Calculations on LiAl(CN2)2 [Pbcn] with r2SCAN+D4 (remark: without LO-TO splitting) yield a highest optical phonon frequency at Γ of 2327 1/cm. With PBE, we obtain for SnB2O3F2 [P31m] (remark: without LO-TO splitting) a highest optical phonon frequency at Γ of 1025 1/cm. Calculations on Li3LaO3 [P63/mmc] with HSE06 (remark: without LO-TO splitting) yield a highest optical phonon frequency at Γ of 882 1/cm. When MgF2 (P42/mnm) is measured, the highest zone-centre phonon is 515 cm⁻¹ (polarized Raman scattering at room temperature). With r2SCAN+rVV10, we obtain for rutile magnesium fluoride [P42/mnm] (remark: without LO-TO splitting) a highest optical phonon frequency at Γ of 524 1/cm. Calculations on Pb2MgF6 [Aea2] with r2SCAN (remark: without LO-TO splitting) yield a highest optical phonon frequency at Γ of 499 1/cm. With r2SCAN, we obtain for NaAlSiS4 [I-4] (remark: without LO-TO splitting) a highest optical phonon frequency at Γ of 586 1/cm. With r2SCAN+D4, we obtain for zirconium nitride iodide [C2/c] (remark: without LO-TO splitting) a highest optical phonon frequency at Γ of 652 1/cm. Calculations on SmZrF7 [P21/c] with r2SCAN (remark: without LO-TO splitting) yield a highest optical phonon frequency at Γ of 633 1/cm. Calculations on SbSI [P3m1] with r2SCAN+rVV10 (remark: without LO-TO splitting) yield a highest optical phonon frequency at Γ of 254 1/cm. Calculations on sodium orthogermanate [P-1] with r2SCAN (remark: without LO-TO splitting) yield a highest optical phonon frequency at Γ of 755 1/cm. Calculations on Ba2CdAs2 [Cmc21] with r2SCAN+rVV10 (remark: without LO-TO splitting) yield a highest optical phonon frequency at Γ of 165 1/cm. With r2SCAN+rVV10, we obtain for MoP2H [R-3m] (remark: without LO-TO splitting) a highest optical phonon frequency at Γ of 2387 1/cm. Calculations on PbSn(AsO4)2 [C2/m] with r2SCAN (remark: without LO-TO splitting) yield a highest optical phonon frequency at Γ of 923 1/cm. Experiment gives ZnNi(CN)4 (P42/mcm) a highest zone-centre phonon of 2214 cm⁻¹ (powder, Raman spectroscopy). Calculations on zinc tetracyanonickelate [P4/nmm] with r2SCAN (remark: without LO-TO splitting) yield a highest optical phonon frequency at Γ of 2264 1/cm. With r2SCAN+D4, we obtain for YBi2O3Cl3 [P21/m] (remark: without LO-TO splitting) a highest optical phonon frequency at Γ of 530 1/cm. Calculations on LaO(ClO2) [Pcca] with r2SCAN+rVV10 (remark: without LO-TO splitting) yield a highest optical phonon frequency at Γ of 847 1/cm. As measured, Pb2ScTaO6 (Fm-3m) has a highest zone-centre phonon of 830 cm⁻¹ (Raman scattering). With r2SCAN, we obtain for lead scandium tantalate [R3] (remark: without LO-TO splitting) a highest optical phonon frequency at Γ of 818 1/cm. With r2SCAN, we obtain for RbGaO2 [I-42d] (remark: without LO-TO splitting) a highest optical phonon frequency at Γ of 797 1/cm. With r2SCAN, we obtain for Sm2WSiO8 [I-4] (remark: without LO-TO splitting) a highest optical phonon frequency at Γ of 940 1/cm. Calculations on KBi2CuS4 [C2/m] with r2SCAN+rVV10 (remark: without LO-TO splitting) yield a highest optical phonon frequency at Γ of 370 1/cm. With r2SCAN+rVV10, we obtain for Ba2H3I [P-3m1] (remark: without LO-TO splitting) a highest optical phonon frequency at Γ of 888 1/cm. Experiment gives CsN3 (I4/mcm) a highest zone-centre phonon of 2022 cm⁻¹ (azide antisymmetric stretch (nu3), infrared active). With r2SCAN+rVV10, we obtain for cesium azide [C2/m] (remark: without LO-TO splitting) a highest optical phonon frequency at Γ of 2079 1/cm. With r2SCAN, we obtain for lithium permanganate [Cmcm] (remark: without LO-TO splitting) a highest optical phonon frequency at Γ of 1019 1/cm. Calculations on BiSb3O6 [P1] with r2SCAN+rVV10 (remark: without LO-TO splitting) yield a highest optical phonon frequency at Γ of 693 1/cm.